At the HSE06@PBE level, a 2D slab of MoSeTe (remark: doubtful) shows an IP of 5.6 eV.
According to DFT-PBE, the ordered SrZr0.5Ti0.5O3(100) surface [No. 87] (5.6 Å thick film) has an IP of 5.3 eV.
At the HSEsol level, a 2D slab of ordered Hf0.5Zr0.5NI [No. 160] (2-layer stack) (remark: doubtful) shows an IP of 5.5 eV.
According to revTPSS, the (010) surface of In2Ga3As4Sb [Cm] (8.4 Å film) has an IP of 4.9 eV.
At the DFT (LDA) level, the alpha-quartz germanium dioxide(0001) surface [No. 154] (7.5 Å thick film) shows an IP of 8.5 eV.
According to DFT-PBE, the Mg2O3Zn(010) surface [No. 71] (8.6 Å thick film) has an IP of 5.0 eV.
At the optB86b-vdW level, a sheet of Hf2PS2Cl [Pm] (4 layers) (remark: doubtful) shows an IP of 5.5 eV.
At the DFT (LDA) level, a 2D slab of boron nitride (BN) [No. 42] (1L) shows an IP of 6.1 eV.
According to PW91, the α-quartz beryllium fluoride(0001) surface [No. 152] (8.7 Å thick film) has an IP of 9.8 eV.
At the DFT-PBE level, the Al6AsP4Sb(010) surface [No. 8] (17.9 Å thick film) shows an IP of 5.0 eV.
At the HSE06@PBE level, a 2D slab of ordered GeS0.5Se0.5 [No. 11] (2-layer stack) shows an IP of 5.0 eV. In experiments on GeS0.5Se0.5 (alloy, Pnma), the ionisation energy is 5.6 eV (XPS).
According to r2SCAN+D3(BJ)-ATM, the (010) face of tantalum pentoxide (Ta2O5) [No. 65] (6.5 Å thick film) has an IP of 5.9 eV.
At the PBE+D3(BJ) level, a (0001) surface slab of silicon nitride (Si3N4) (approximately 7 Å thick, with P on the outermost N sites) shows an IP of 5.8 eV.
At the DFT-PBE level, the Cd2S3Zn(100) surface [No. 5] (12.0 Å thick film) shows an IP of 6.0 eV.
At the HSE06@PBE level, the wurtzite gallium nitride(10-10) surface (5.6 Å thick film) shows an IP of 6.6 eV. Experimentally, GaN (P63mc) has an ionisation energy of 7.5 eV (p-type; sum of electron affinity and band gap).
At the r2SCAN+D3(BJ) level, a 2D slab of ordered BiSbS1.5Te1.5 [No. 8] (1L) (remark: doubtful) shows an IP of 6.1 eV.
According to PBEsol+D3, the (001) surface of rutile SnO2 [P42/mnm] (8.0 Å film) has an IP of 6.2 eV. In experiments on SnO2 (rutile, P42/mnm), the ionisation energy is 8.5 eV.
At the hybrid DFT (HSE06) level, a 2D slab of HfS2Se2Sn [No. 6] (1L) (remark: doubtful) shows an IP of 6.2 eV.
According to DFT-PBE, the As2GaIn2Sb(11-20) surface [No. 156] (8.8 Å thick film) has an IP of 4.8 eV.
At the DFT (r2SCAN) level, the (110) face of sodium iodide (NaI) [No. 225] (11.3 Å thick film) shows an IP of 5.8 eV. When NaI (Fm-3m) is measured, the ionisation energy is 7.26 eV (photoelectric threshold).
At the PBE+D3(BJ) level, a 2D slab of ordered AlTe0.5Se0.5 [No. 160] (2-layer stack) shows an IP of 5.3 eV.
At the HSEsol level, the (010) surface of InTe [C2/m] (6.7 Å film) (remark: doubtful: the step to a band edge, which was taken from another method's bands, may not hold here) shows an IP of 5.3 eV.
According to DFT-PBE, the GeN4SiSn(010) surface [No. 11] (6.3 Å thick film) has an IP of 5.9 eV.
At the r2SCAN+rVV10 level, a 2D slab of BiSbTe3 [No. 160] (1L) (remark: doubtful) shows an IP of 5.3 eV.
According to DFT-PBE, the (010) surface of In3GaSb4 [Cm] (4.6 Å film) has an IP of 4.8 eV.
At the DFT-PBE level, a 2D slab of Ge2HSi2 (F substitution at the outermost H sites) shows an IP of 6.7 eV.
According to DFT-PBEsol, a 2D slab of chromium thiophosphate (CrPS4) has an IP of 5.6 eV.
According to DFT-PBE, the double perovskite La2MgO6Ti(010) surface (8.4 Å thick film) has an IP of 5.8 eV.
At the hybrid DFT (HSE06) level, a 2D slab of phosphorus (P) shows an IP of 6.7 eV.
According to r2SCAN+D3(BJ)-ATM, the (10-11) face of carbon (C) [No. 148] (H-capped slab of thickness 7.1 Å) has an IP of 4.2 eV.
At the optB88-vdW level, the scheelite-type sodium perrhenate(001) surface (8.7 Å thick film) shows an IP of 8.4 eV.
According to DFT-PBEsol, a sheet of ZrPtS2Se2 (remark: doubtful) has an IP of 5.7 eV.